AsGaIn$_{4}$Sb$_{4}$ [No. 166] (at 0.5 GPa) was studied in DFT-r2SCAN, where its atomic volume equals 26 Å3/atom.
GeNiPt$_{3}$Si$_{3}$ [No. 6] (+0.8% biaxial strain in the (001) plane) was studied in DFT-PBE, where its atomic volume equals 15 Å3/atom.
CuIn [No. 221] was studied in PBE+D3(BJ), where its atomic volume equals 17 Å3/atom.
Measurements on ZrSiTe (P4/nmm) find a volume of 21.66 Å³/atom (295 K, diffraction). Within PET-OMAD-S+D3(BJ) (machine-learned potential), ZrSiTe [P4/nmm] is found to have an atomic volume of 20 Å3/atom.
Experiment gives unstrained ZnGeAs2 (I-42d) a volume of 22.40 Å³/atom (diffraction). Within SevenNet-l3i5 (machine-learned potential), chalcopyrite zinc germanium arsenide (+1.5% biaxial strain in the (001) plane) is found to have an atomic volume of 24 Å3/atom.
C$_{2}$NbTi [No. 123] was studied in MACE-MPA-0 (machine-learned potential), where its atomic volume equals 11 Å3/atom.
Within DFT-PBE, Fe$_{4}$PdPt$_{3}$ [No. 65] is found to have an atomic volume of 14 Å3/atom.
Mo$_{2}$SSe$_{3}$ [No. 187] was studied in PET-OMAD-S+D3(BJ) (machine-learned potential), where its atomic volume equals 18 Å3/atom.
NiPb$_{4}$Rb$_{3}$ [No. 59] was studied in DFT-PBE, where its atomic volume equals 41 Å3/atom.
Sc2TaNbO8 [C2] was studied in DFT-r2SCAN, where its atomic volume equals 12 Å3/atom.
As$_{2}$CrKO$_{7}$ [No. 5] (-1.5% biaxial strain in the (001) plane) was studied in DFT-PBEsol (remark: doubtful: the cells may differ in a second way, such as a distortion that only some of them made, so their differences needn't come from the stated change), where its atomic volume equals 18 Å3/atom.
AlAs$_{2}$Ga$_{2}$Sb [No. 119] was studied in PBEsol+D3(BJ), where its atomic volume equals 24 Å3/atom.